Simulation summary

[r2SCAN meta-GGA] aluminum nitride AlN: cell volume per atom = 10.4 Å^3/atom; vs experiment: volume = 10.43 Å³/atom (diffraction)
[DFT (PBEsol)] Ba2ZrPbO6 (space group P4/mmm): theoretical direct band gap = 1.528 eV
[r2SCAN meta-GGA] monoclinic Sn2Si3C4Ge (space group Cm, #8) (remark: doubtful: the k-mesh, or the interpolation on it, may be too coarse): smallest first-neighbour distance of germanium = 2.257 Å, maximum first-shell Ge–neighbour separation r_max = 2.364 Å
[optB86b-vdW] monoclinic niobium molybdenum arsenide NbMo3As4 (space group Pm, #6) (remark: doubtful: it includes the strain energy of another functional's geometry): formation energy per atom = -0.32 eV per atom
[GLLB-SC] tetragonal calcium zinc oxide CaZnO2 (space group P-4m2, #115), -1.5% isotropic strain within the (001) plane: theoretical direct band gap = 3.977 eV
[DFT (PBE)] Ni3Cu5 (space group P2/m), +1.5% biaxial strain in the (010) plane: length of lattice vector a = 4.458 Å, b-axis lattice constant = 2.499 Å, c lattice constant = 8.532 Å, ρ = 8.761 g/cm^3, nearest-neighbor distance averaged over all atoms = 2.499 Å, smallest first-neighbour distance of nickel = 2.499 Å
[SevenNet-l3i5 (machine-learned potential)] cubic tin zinc oxide Sn3ZnO4 (space group Pm-3m, #221) (remark: without LO-TO splitting): maximum zone-center phonon frequency (no LO-TO splitting) = 148 cm⁻¹
[PBE+D3(BJ)] trigonal Se (space group P3_121, #152), +1.5% isotropic strain within the (0001) plane: hole effective mass (harmonic mean over directions) = 0.263 m₀, elastic strain energy = 0.969 meV per atom, mean in-plane normal stress in the tension-positive convention = 0.408 GPa; vs experiment: unstrained Se (trigonal, P3121): hole mass = 1.4 m_e (density-of-states)
[DFT (PBE)] rhombohedral Ti6VC2N5 (space group R3m, #160), +1% isotropic strain within the (0001) plane: theoretical energy gap = 0.00 eV
[PBE+D3] orthorhombic Cu2GeSe3, -0.5% isotropic strain within the (001) plane: near-Fermi-level density of states (DOS, window half-width ≈ 0.2 eV) = 0.144 states/eV per atom
[DFT (PBE)] tetragonal strontium hafnium tin oxide Sr2HfSnO6 (space group P4/mmm, #123): cell volume per atom = 14.0 Å^3/atom
[PET-OMAD-S (machine-learned potential)] orthorhombic In3AlP3Sb (space group Pmm2, #25): formation energy per atom = -0.20 eV per atom
[LAK] α-Fe2O3 (space group R-3c), spins alternating (10-10) planes: largest atomic spin magnetic moment = 4.044 Bohr magnetons; vs experiment: Fe2O3 (α, R-3c): ordered moment = 4.9 μB (for Fe, 4.2 K)
[SevenNet-l3i5 (machine-learned potential)] SiO2 (space group P6222): energy difference ΔE with respect to the P6322 phase = 8.47 meV per atom
[DFT (PBEsol)] rhombohedral niobium zirconium oxide NbZr3O8 (space group R-3m, #166), at a pressure of 5 GPa: length of lattice vector a = 3.543 Å, c lattice constant = 34.63 Å, ρ = 6.543 g/cm^3, nearest-neighbor distance averaged over all atoms = 2.154 Å, smallest first-neighbour distance of zirconium = 2.174 Å, maximum first-shell Zr–neighbour separation r_max = 2.200 Å
[HSE06@PBE] monoclinic Si5GeN8 (space group Pm, #6), uniaxially strained by +1.2% along [010]: theoretical energy gap = 5.38 eV
[r2SCAN+D3(BJ)] InGaS2 (space group P63mc), on the lattice of InGaSe2: theoretical direct band gap = 0.891 eV
[HSE03] CuNbO3 (space group C2/m): theoretical direct band gap = 2.091 eV; vs experiment: CuNbO3 (Pc): band gap = 1.57 eV (powder, diffuse reflectance)
[SevenNet-0 (machine-learned potential)] orthorhombic intermetallic MnPtPdNi (space group Pmmm, #47), [001]–[100] shear strain: +3.6%: elastic strain energy = 3.943 meV per atom, shear stress τ = 2.560 GPa
[DFT (PBE)] monoclinic GeSiO4 (space group C2, #5), lattice parameters set to SnSiO4 values: theoretical energy gap = 3.76 eV
[WC] monoclinic indium aluminum oxide InAlO3 (space group C2/m, #12): theoretical direct band gap = 2.591 eV
[DFT-LDA] monoclinic tantalum niobium nitride TaNbN2 (space group C2/m, #12): formation energy per atom = -1.59 eV per atom
[DFT (PBEsol)] α-CsCl (space group Pm-3m) (remark: without LO-TO splitting): maximum zone-center phonon frequency (no LO-TO splitting) = 93 cm⁻¹; vs experiment: CsCl (Pm-3m): highest zone-centre phonon = 101 cm⁻¹ (film, far-infrared transmission)
[DFT (PBEsol)] Cd3SeTe2 (space group P-3m1): near-Fermi-level density of states (DOS, window half-width ≈ 0.2 eV) = 0.381 states/eV per atom